First-principles data

* orthorhombic HfZrSi2O8 [Amm2, No. 38]: DFT-HSE06 computed band gap 4.6 eV
* rhombohedral platinum telluride (PtTe) [R-3m, No. 166]: DFT (LDA) (remark: doubtful: it includes the strain energy of another functional's geometry) formation energy -0.3 eV per atom
* CoNiIn2 [P4/mmm], +2% biaxial strain in the (100) plane, other dimensions held: DFT (LDA) magnetic moment 0.1 μB per atom
* Sn3GeSi2N8 [Pm], +1.5% biaxial strain in the (001) plane: DFT-PBEsol volume 14 Å³ per atom
* cubic palladium monosilicide [P213, No. 198]: PET-OMat-S (machine-learned potential) volume 15 Å³ per atom; vs experiment: PdSi (Pnma): volume 14.51 Å³/atom (diffraction)
* Li4TeO5 [P-1]: DFT-PBE (remark: doubtful: it includes the strain energy of another functional's geometry) formation energy -1.6 eV per atom
* rock-salt CsCl [Fm-3m], at 2 GPa: LAK (remark: without LO-TO splitting) highest zone-center phonon 139 cm⁻¹; vs experiment: CsCl (Pm-3m): highest zone-centre phonon 101 cm⁻¹ (film, far-infrared transmission)
* hexagonal sodium nickelate [P63/mmc, No. 194]: DFT-PBE magnetic moment 0.0 μB per atom
* monoclinic Ni2GeSi [P21/m, No. 11]: DFT-PBEsol formation energy -0.4 eV per atom
* In8P3As5 [R3m]: RPBE volume 30 Å³ per atom
* cubic barium titanium oxide [Pm-3m, No. 221], uniaxial strain ε = -3.6% along [111]: revPBE energy relative to the unstrained cell 16.11 meV/atom, uniaxial stress, positive in tension -10.90 GPa
* trigonal PbNbCSn [P3m1, No. 156]: DFT-PBE density of states within about 0.2 eV of the Fermi level 0.637 states/eV per atom, mean Fermi velocity 4.244 10⁵ m/s
* cubic mercury selenide (HgSe2) [Pa-3, No. 205], lattice fixed to that of HgS2: PBE+D3(BJ) (remark: without LO-TO splitting) highest zone-center phonon 270 cm⁻¹
* tetragonal hafnium niobium nitride (HfNb2N3) [I4/mmm, No. 139]: DFT (LDA) (remark: doubtful: it includes the strain energy of another functional's geometry) formation energy -1.7 eV per atom
* trigonal SnSi5C6 [P3m1, No. 156]: MACE-MPA-0+D3(BJ) (machine-learned potential) shear modulus (Hill average) 134.2 GPa, Young's modulus (Hill average) 331.1 GPa, elastic constant C11 402.5 GPa, elastic constant C12 127.1 GPa, elastic constant C13 82.96 GPa, elastic constant C33 471.7 GPa
* SnO2 [P3121]: DFT-HSE06 computed smallest direct gap 3.351 eV; vs experiment: SnO2 (P42/mnm): band gap 3.5 eV (approximate)